Band gap: calculated and measured

Cu2CdSnSe4 (I-42m): calculated: DFT-LDA 0.00 eV | lab: 0.89 eV (tetragonal); 0.96 eV (tetragonal)
LiVO3 (C2/c): calculated: DD-RSH-CAM 6.67 eV; r2SCAN+U 3.43 eV; GGA-PBE 3.00 eV; r2SCAN meta-GGA 3.39 eV; HSE06 hybrid DFT 4.58 eV | lab: 3.1 eV (powder, 295 K, diffuse reflectance)
Pu2C3-type Lu2C3 (I-43d): calculated: GGA-PBEsol 0.00 eV; SCAN 0.00 eV; GGA-PBE 0.00 eV; r2SCAN meta-GGA 0.00 eV | lab: 0 eV (Pu2C3 type, a metal, no gap)
Li2ZrTeO6 (R3): calculated: GGA-PBE 2.84 eV; HSE06 hybrid DFT 4.86 eV; GW (G₀W₀@PBEsol) 4.87 eV; GGA-PBEsol 2.84 eV; DFT-LDA 3.04 eV | lab: 4.08 eV
double perovskite Ca2FeOsO6 (P21/c): calculated: r2SCAN meta-GGA 0.98 eV; HSE06 hybrid DFT 2.23 eV; GGA-PBE 0.37 eV | lab: 1.2 eV
bcc La: calculated: GGA-PBE 0.00 eV; r2SCAN meta-GGA 0.00 eV; PBEsol+D3(BJ) 0.00 eV; HSE06 hybrid DFT 0.00 eV; GGA-PBEsol 0.00 eV | lab: 0 eV (γ, metallic, no gap)
EuZn2Sb2 (P-3m1): calculated: r2SCAN meta-GGA 0.00 eV; GGA-PBEsol 0.00 eV; rMS-RPBEl 0.00 eV; HSE06 hybrid DFT 0.00 eV; r2SCAN+rVV10 0.00 eV | lab: 0.45 eV (295 K)
InSbSe3 (Pnma): calculated: DFT-LDA 0.83 eV; DD-r2SCANH with spin-orbit coupling 1.62 eV; HSE06 hybrid DFT 1.63 eV; r2SCAN meta-GGA 1.16 eV; GGA-PBEsol 0.86 eV | lab: 0.92 eV (optical measurement)
PuPt2In7 (I4/mmm): calculated: r2SCAN meta-GGA 0.00 eV | lab: 0 eV (a metal, no gap)
TaBe12 (I4/mmm): calculated: GGA-PBEsol 0.00 eV; r2SCAN meta-GGA 0.00 eV; DFT-LDA 0.00 eV; GGA-PBE 0.00 eV; r2SCAN+rVV10 0.00 eV | lab: 0 eV (metallic, no gap)
Li2WO4 (R-3): calculated: GGA-PBE 5.12 eV; DFT-LDA 5.07 eV; GGA-PBEsol 5.15 eV; r2SCAN meta-GGA 5.64 eV; r2SCAN0 8.02 eV | lab: 4.1 eV (optical gap, direct allowed Tauc fit, UV-Vis Kubelka-Munk Tauc plot); 3.5 eV (optical gap, indirect-transition Tauc fit, Kubelka-Munk Tauc plot)
AlB2-type NbB2 (P6/mmm): calculated: HSE06 hybrid DFT 0.00 eV; optB88-vdW 0.00 eV; GGA-PBE 0.00 eV; MN15-L 0.00 eV; r2SCAN meta-GGA 0.00 eV | lab: 0 eV (AlB2 type, a metal, no gap)
Ba2AlSbS5 (Pnma): calculated: HSE06 hybrid DFT 3.30 eV; GLLB-SC 4.16 eV; r2SCAN+rVV10 2.78 eV; DD-r2SCANH with spin-orbit coupling 3.80 eV; HSEsol 3.17 eV | lab: 2.57 eV (powder, 295 K, diffuse reflectance)
Pu2C3-type Y2C3: calculated: r2SCAN meta-GGA 0.00 eV; HSE06 hybrid DFT 0.00 eV; GGA-PBEsol 0.00 eV; GGA-PBE 0.00 eV; DFT-LDA 0.00 eV | lab: 0 eV (a metal, no gap)
Si-I: calculated: GW (G₀W₀@r2SCAN) 1.33 eV; GGA-PBEsol 0.47 eV; GW (G₀W₀@PBEsol) 1.04 eV; mBJ 1.26 eV; r2SCAN meta-GGA 0.78 eV | lab: 1.1 eV (crystalline)
KCeSiS4 (P21): calculated: HSE06 hybrid DFT 3.50 eV; r2SCAN+rVV10 0.95 eV | lab: 2.68 eV (powder, diffuse reflectance)